Simulation summary

r2SCAN meta-GGA run on quaternary Heusler VFeCoSi finished: net magnetic moment μ = 0.50 μB per atom; vs observed: VFeCoSi (alloy, Fm-3m): saturation moment per atom 0.525 μB (film, 10 K, saturation magnetisation)
rVV10 run on TaWV2S8 in Pmm2, +1.6% biaxial strain in the (010) plane finished: D(E) averaged from about 0.4 eV below to about 0.4 eV above EF = 0.471 states/eV per atom, spin polarization near the Fermi level = -13.24 %, largest local spin magnetic moment μ_spin = 1.103 μB, E_strain = 6.635 meV/atom, mean biaxial stress (tension positive) = 3.463 GPa
DFT (PBEsol) run on HfTaMo₂ in P4/mmm (remark: without LO-TO splitting) finished: maximum zone-center phonon frequency (no LO-TO splitting) = 212 cm-1
GAM run on ZnSnSb₂ in I4̄2d, ε_biax = -0.75% in the (110) plane finished: E_strain = 1.035 meV/atom, mean biaxial stress (tension positive) = -0.569 GPa
DFT (PBEsol) run on BaCuZnAl in R3m finished: volume per atom = 23.2 A^3/atom
r2SCAN meta-GGA run on In₄AlAs₅ in I4̄m2 finished: calculated density = 5.244 g/cc, average distance from each atom to its closest neighbor = 2.592 Å, cell length a = 4.257 Å, unit cell dimension c = 30.09 Å, mean distance between the arsenic site and the 4 closest atoms = 2.608 Å
SG4 run on Sr₄CdHgAs₄ in Cm finished: alloy formation enthalpy from the Cmc21 parent compounds Sr₂CdAs₂ and Sr₂HgAs₂ = 0.067 meV/atom
HSEsol run on CaReF6 in R-3, -2% biaxial strain in the (11-20) plane finished: volume per atom = 17.2 A^3/atom
DFT (PBEsol) run on AgInGa₄Te₄Se₄ in P4̄2m finished: volume per atom = 27.7 A^3/atom
HSE06+D3(BJ) run on Hf2PtS4Se2 in P3m1 finished: elastic constant C33 = 52.48 GPa, elastic constant C44 = 20.16 GPa, Poisson's ratio (Hill) = 0.215
PET-OMat-S (machine-learned potential) run on Ta₂NbC₃ in P4/nmm (remark: without LO-TO splitting) finished: maximum zone-center phonon frequency (no LO-TO splitting) = 599 cm-1
HSE06 hybrid DFT run on Al₂S₃ in I4₁md finished: calculated density = 2.064 g/cc, average distance from each atom to its closest neighbor = 2.230 Å, cell length a = 6.743 Å, unit cell dimension c = 10.62 Å, average bond length from Al to its 4 closest atoms = 2.272 Å; vs observed: Al2S3 (hexagonal, P63mc): density 2.37 g/cm³